DFT results

Formula & Symmetry & Case & Theory & Remark & Theoretical lowest direct bandgap [eV] & expt. \\
\hline
GaAlBN3 & P3m1 & - & rSCAN & - & 3.826 & - \\
SnI$_2$ & - & sheet & rSCAN & - & 2.692 & - \\
La$_3$Y$_3$TaNbO$_{14}$ & #1 & - & SCAN & - & 3.727 & - \\
GeSnO$_2$ & #99 & - & PBE+rVV10L & - & 2.007 & - \\
SnSi3C4 & P-43m & -1.2% uniaxial strain along [111] & GW (G₀W₀@PBE) & - & 2.439 & - \\
In$_2$GaAlAs$_4$ & #8 & in the unit cell of In$_2$GaAlP$_4$ & PBEsol & - & 0.806 & - \\
HfF2I2 & Cmmm & - & HSE06@PBE & - & 2.937 & - \\
AlLuO$_3$ & #156 & - & r2SCAN & - & 3.416 & - \\
CsAu$_3$O$_2$ & #164 & in the unit cell of CsAg$_3$O$_2$ & HSE06+D3(BJ) & - & 2.438 & - \\
LiCuIn$_2$Te$_4$ & #82 & - & HSE06 & - & 1.505 & - \\
Al$_4$PAs$_3$ & #160 & in the unit cell of Ga$_4$PAs$_3$ & PBE & - & 1.881 & - \\
TaNbO$_5$ & #25 & uniaxially strained by -2% along [001] & HSE06@PBE & - & 4.395 & - \\
Cd2SeS & Pmn21 & +1.5% biaxial strain in the (001) plane, other dimensions held & HSE06@PBE & - & 1.389 & - \\
half-Heusler YNiBi & - & - & GW (G₀W₀@PBE) & - & 1.091 & - \\
cubic perovskite BaTiO$_3$ & - & uniaxially strained by +0.5% along [110] & PBEsol & - & 1.862 & unstrained BaTiO3 (Pm-3m): band gap 3.41 eV (thermal gap from high-temperature equilibrium conductivity (above 600 C), conductivity minimum vs PO2) \\
LuNbO$_4$ & #115 & at 5 GPa & r2SCAN & - & 2.353 & - \\
CdZn$_2$O$_3$ & #8 & uniaxially strained by +2.25% along [100], zero transverse strain & PBE+D3 & - & 0.342 & - \\
ferroelectric LiNbO$_3$ & #161 & at 6 GPa & LDA & - & 3.602 & LiNbO3 (R3c) at ambient pressure: smallest direct gap 4.3 eV (single crystal, 298 K, direct transition) \\
Li$_2$CO$_3$ & #12 & - & PBEsol & - & 4.635 & Li2CO3 (C2/c): optical gap 7.5 eV (roughly, between 7.1 and 7.6 eV by the onset's assumed shape, at 295 K, by reflection electron energy loss spectroscopy) \\
PbSi$_4$C$_5$ & #160 & - & HSE06 & - & 1.799 & - \\
Ga$_3$AlP$_3$As & #8 & uniaxially strained by +3% along [010] & HSE06@PBE & - & 2.062 & - \\
KBr & #225 & in the unit cell of KCl & GW (G₀W₀@PBE) & - & 7.515 & unstrained KBr (rock salt, Fm-3m): band gap 7.4 eV (mostly low-temperature values) \\
ScGaSi$_2$O$_7$ & #5 & at 15 GPa & GW (G₀W₀@PBE) & - & 7.278 & - \\
Al3PAs2 & P3m1 & - & PBE & - & 1.981 & - \\
BN & P-6m2 & -2.4% biaxial strain in the (0001) plane, other dimensions held & HSE06@PBE & - & 6.041 & BN (hexagonal (h-BN), P63/mmc): smallest direct gap 6.45 eV (film, doped, 300 K, photocurrent excitation spectroscopy) \\
MgCuP & #62 & +1% isotropic strain within the (100) plane & PBE+D3 & doubtful: the gap is so narrow that the bands may be crossed or inverted & 0.677 & - \\
PbSnO2 & Cmc21 & at 1.5 GPa & r2SCAN+rVV10 & - & 2.059 & - \\
Sc$_2$InAlN$_4$ & #10 & - & HSE06 & - & 2.731 & - \\
AlN & P63/mmc & started as P63/mmc & rSCAN & - & 0.455 & AlN (F-43m): smallest direct gap 5.93 eV (film, spectroscopic ellipsometry) \\
SrPbAsBr & Pmm2 & - & HSE06@PBE & - & 1.622 & - \\
Y3TaO7 & C2221 & -2% uniaxial strain along [010] & HSE06@PBE & - & 5.718 & - \\
YInGaN$_3$ & #44 & - & PBEsol & - & 0.763 & - \\